Computed values

[r2SCAN] Mg3Nb2O8 (C2/c, monoclinic): bulk modulus B_0 = 135 GPa
[a hydrogen-like model (on r²SCAN+rVV10's band mass)] ZrSe2 (P-3m1), Br on Se's site (remark: a hydrogen-like estimate): HSE06 donor ionization energy = 0.01 eV, HSE06 energy separation between the deepest defect level and the nearest band edge = 0.01 eV
[r²SCAN+U] Li12BiFe4O3(HPO4)3(PO4)4(OH) (P1, triclinic) (remark: the magnetic order is undecided): maximum on-site magnetic moment = 3.81 Bohr magnetons, volume magnetization μ_0M = 0.00 T, energy advantage of parallel spin alignment over the best alternative arrangement = -6 meV per magnetic atom
[the study of adsorption in HSE06 (starting from r²SCAN's structures)] ZrMoGe (210) (Pnma, orthorhombic): ΔE_H* (HSE06) = -1.18 eV, energy of adsorption of OH from the Heyd–Scuseria–Ernzerhof (HSE06) functional = -1.565 eV, HSE06 adsorption energy difference E_ads(H) − E_ads(OH) = 0.39 eV
[PET-MAD, on structures that it relaxed and DFT didn't] Ti4Ni2O (Fd-3m), (100) surface (remark: on the TiO side of (100), with the saddle 3.98 eV below the gas): energy barrier for dissociating gaseous CO on the surface from a machine learning force field (MLFF), with structures optimised by the same model = 0.00 eV
[r2SCAN] CsScS2 (P6_3/mmc, hexagonal): magnetization M = 0.00 Bohr magnetons per atom
[r²SCAN+rVV10] MoAl31Bi16Sb16 (210) (C2, monoclinic) (remark: may be polar): surface energy = 0.66 J/m^2
[HSE06] YMoN2 (C2/m): calculated electronic band gap = 0.00 eV
[PBEsol] NbNiGe (Pnma): mass per unit volume = 8.91 g/cm³, E_compound − E_competing phases = -101 meV/atom, DOS at E_F = 0.59 per eV per atom
[r2SCAN] Ca2RuO4 (Pbca, orthorhombic): mean atomic volume = 12.7 Å3/atom [measured: volume = 12.69 Å³/atom (diffraction)]
[r²SCAN+rVV10] TbBiCl6 (C2): modulus of rigidity (G) = 6 GPa, elastic modulus = 15 GPa
[r²SCANh] Cs2CdTe2 (Ibam, orthorhombic): mean atomic volume = 46.2 Å3/atom
[r2SCAN] TaNbV (Fmm2, orthorhombic): modulus of rigidity (G) = 55 GPa, elastic modulus = 148 GPa
[r2SCAN] CdAlSbS (P3m1): calculated smallest direct gap = 0.63 eV
[r²SCAN+rVV10] In5Te6 (C2/m, monoclinic): bulk modulus B_0 = 44 GPa
[r²SCAN+rVV10] Hg7Cd8AuTe8Se8 (P1, triclinic): modulus of rigidity (G) = 11 GPa, elastic modulus = 31 GPa